Computed values

crystal, symmetry, method, calculated band gap [eV], measured
half-Heusler ZrNiSn, F4̄3m, HSE, 0.6, "band gap = 0.5 eV (half-Heusler, single crystal, angle-resolved photoemission spectroscopy)"
monoclinic NiRuSe₄, P2₁/c, r²SCAN, 0.1, -
rhombohedral RbScSiO₄, R3̄, DD-r²SCANH with spin-orbit coupling, 7.1, -
orthorhombic NaLiSe, Pnma, r²SCAN+rVV10, 3.3, -